In the lab, Sn (I4/mmm) shows a volume of 29.51 Å³/atom (diffraction). Within PBEsol, bct Sn [I4/mmm] is found to have a cell volume per atom of 26 Å^3/atom. In3GaSe3S [Pmc21] was studied in r²SCAN+D4, where its cell volume per atom equals 28 Å^3/atom. O2PdRb2 [Immm, No. 71] was studied in HSE06, where its cell volume per atom equals 18 Å^3/atom. Co2Ag2Cu [C2/m] was studied in EAM (force field), where its cell volume per atom equals 14 Å^3/atom. As4Ba2In2Sr [C2/m, No. 12] was studied in PET-OMAD-S (machine-learned potential), where its cell volume per atom equals 29 Å^3/atom. Within PBEsol, GaHf4Sb2Zr2 [Amm2, No. 38] is found to have a cell volume per atom of 21 Å^3/atom. Within MACE-MPA-0 (machine-learned potential), IrCuZnGa [I-4m2] is found to have a cell volume per atom of 14 Å^3/atom. Within PBEsol, TiSiC2 [Pmc21] is found to have a cell volume per atom of 11 Å^3/atom. Within r²SCAN, Ge6Nb2Ta [C222, No. 21] is found to have a cell volume per atom of 16 Å^3/atom. Ga4PdSr [Cmcm, No. 63] was studied in r²SCAN+SOC, where its cell volume per atom equals 20 Å^3/atom. When Nb (Im-3m) is measured, the volume is 18.07 Å³/atom (diffraction). columbium (Nb) [Fd-3m, No. 227] was studied in r²SCAN, where its cell volume per atom equals 19 Å^3/atom. ordered Mg0.25Cd0.75Te [P-43m, No. 215] was studied in r²SCAN, where its cell volume per atom equals 35 Å^3/atom. Within r²SCAN, O8TaTi2V [Imm2, No. 44] is found to have a cell volume per atom of 11 Å^3/atom. Within PET-OMat-S (machine-learned potential), ordered Cd0.75Zn0.25S [Cm, No. 8] is found to have a cell volume per atom of 25 Å^3/atom. BaSn2Te3 [C2/c] was studied in HSE06, where its cell volume per atom equals 37 Å^3/atom. GaHfMgRh [F-43m, No. 216] was studied in PBEsol, where its cell volume per atom equals 16 Å^3/atom. ordered MgGeP0.5As1.5 [C2, No. 5] was studied in r²SCAN, where its cell volume per atom equals 24 Å^3/atom. GaNi3Pt4 [I4/mmm, No. 139] was studied in PBEsol, where its cell volume per atom equals 13 Å^3/atom. Within PET-OMat-S (machine-learned potential), PdZn5 [Amm2, No. 38] is found to have a cell volume per atom of 15 Å^3/atom. CHfRu6Ti [F-43m, No. 216] was studied in r²SCAN, where its cell volume per atom equals 14 Å^3/atom. Within LDA, Al2BaSe2Te2 [Cccm, No. 66] is found to have a cell volume per atom of 30 Å^3/atom. AuOY [P4/nmm, No. 129] was studied in r²SCAN+rVV10, where its cell volume per atom equals 18 Å^3/atom. TiW3 [Immm, No. 71] was studied in PBEsol, where its cell volume per atom equals 16 Å^3/atom. Zr2RuZn [P4/mmm] was studied in r²SCAN+D3(BJ)-ATM, where its cell volume per atom equals 18 Å^3/atom. Within HSE06, Al3GaIn3N7 [Cm, No. 8] is found to have a cell volume per atom of 13 Å^3/atom. AsIn6P4Sb [Pm, No. 6] was studied in r²SCAN, where its cell volume per atom equals 28 Å^3/atom. Within PET-OMat-S (machine-learned potential), Co4Ir3 [I4/mmm, No. 139] is found to have a cell volume per atom of 13 Å^3/atom. Within SevenNet-0 (machine-learned potential), N3OZr4 [Cmmm, No. 65] is found to have a cell volume per atom of 12 Å^3/atom. Within PET-OMAD-S (machine-learned potential), ordered CuCNSe0.75S0.25 [Cm, No. 8] is found to have a cell volume per atom of 18 Å^3/atom. Within PET-OMAD-S (machine-learned potential), B2Ba2CaSe6 [C2/m, No. 12] is found to have a cell volume per atom of 27 Å^3/atom. Nb6Ru7 [R-3m, No. 166] was studied in PBEsol, where its cell volume per atom equals 16 Å^3/atom. ordered RbCl0.8I0.2 [I4/mmm, No. 139] was studied in WC, where its cell volume per atom equals 38 Å^3/atom.